Calculated properties

Ir-Au-Cu compound IrAuCu4 (Pmmm); HSE (remark: doubtful: it includes the strain energy of another functional's geometry); formation energy from the elements: 0.09 eV atom⁻¹
wolframite-type nickel molybdate, -1% biaxial strain in the (001) plane; evGW0@r2SCAN; calculated band gap Eg: 3.10 eV; vs measured: unstrained NiMoO4 (P2/c): band gap 1.7 eV (polycrystal, 295 K, optical reflectance edge)